DFT-HSE06 predicts that fluorite CaF$_2$ (under uniaxial strain of +1.5% in the [110] direction) has a calculated band gap of 9.38 eV. Measurements on unstrained CaF2 (Fm-3m) find a band gap of 11.92 eV.
PBEsol+SOC predicts that PtCoLaAs$_2$ (I$\bar{4}$m2) has a calculated band gap of 0.00 eV.
TM predicts that Sc$_2$AsTe (R$\bar{3}$m) has a calculated band gap of 0.00 eV.
r2SCANh gives Sr2ScO3Cl (P4/nmm) (+3% uniaxial strain along [110]) a calculated band gap of 5.38 eV.
HSE12s gives PtSnGe (F$\bar{4}$3m) a calculated band gap of 0.00 eV.
HISS predicts that SnSi$_4$Ge$_2$C (Cm) (-1.5% (001) biaxial strain) has a calculated band gap of 0.00 eV.
DFT-HSE06 predicts that IrZrSb (F$\bar{4}$3m) has a calculated band gap of 2.13 eV. In experiments on it, the optical gap is 1.9 eV (diffuse reflectance).
DFT-HSE06 predicts that HgCd$_5$S$_6$ (P3m1) has a calculated band gap of 1.64 eV.
DFT-HSE06 predicts that WSiO$_4$ (I4$_1$md) has a calculated band gap of 1.86 eV.
DFT-HSE06 gives TiCu$_4$Te$_4$ (I$\bar{4}$2m) a calculated band gap of 1.59 eV.
OFR2 gives MoNb$_3$ (Immm) a calculated band gap of 0.00 eV.
DFT-PBEsol predicts that AlZn$_2$BaGe (Fmm2) has a calculated band gap of 0.00 eV.
DFT-HSE06 gives Al3NPAs (Imm2) (at 5 GPa) a calculated band gap of 1.31 eV.
DD-RSH-CAM predicts that CsHF$_2$ (R$\bar{3}$m) has a calculated band gap of 12.70 eV.
DFT-HSE06 predicts that BSi2Sb (I-42d) (remark: doubtful) has a calculated band gap of 0.24 eV.
HSEsol predicts that RhKSe$_2$ (P$\bar{3}$m1) has a calculated band gap of 1.77 eV.
B3PW91 gives AlSc$_2$Y$_3$N$_6$ (Cmmm) a calculated band gap of 1.67 eV.
r2SCANh gives MgSrBaB$_2$S$_6$ (Cm) ((100) in-plane biaxial strain of +2%, no out-of-plane cell relaxation) a calculated band gap of 2.71 eV.
DD-r2SCANH gives zinc-blende ZnSe (F-43m) a calculated band gap of 2.68 eV. When it is measured, the band gap is 2.67 eV (cubic, 300 K).
vdW-DF-C09 gives BaCuGa (P4/nmm) (on the lattice of BaPdGa) a calculated band gap of 0.00 eV.
DFT-HSE06 predicts that MgSiF6 (Fm-3m) has a calculated band gap of 10.00 eV.
DFT (LDA) predicts that Ge$_3$S$_5$Se (Cm) (remark: doubtful: the gap is so narrow that the bands may be crossed or inverted) has a calculated band gap of 0.13 eV.
DFT-HSE06 gives ScNb2Si (P4/mmm) a calculated band gap of 0.00 eV.
DFT-HSE06 gives GaZr$_4$GeC$_2$ (P$\bar{6}$m2) (at the lattice parameters of Zr$_4$GaSnC$_2$) a calculated band gap of 0.00 eV.